Simulation summary

Compound; Space group; System; Method; Volume [Å^3/atom]; experiment
VMoSi3Ge; Cm; -; LDA; 13.1; -
CdZnS2; R3m; -; r2SCAN; 22.4; -
YAlO3; Pnma; -1.6% biaxial strain in the (001) plane; PBEsol; 9.9; unstrained YAlO3 (P63/mmc): volume = 12.34 Å³/atom (diffraction)
Zr4GeSi; I422; -3% biaxial strain in the (100) plane; r2SCAN; 18.9; -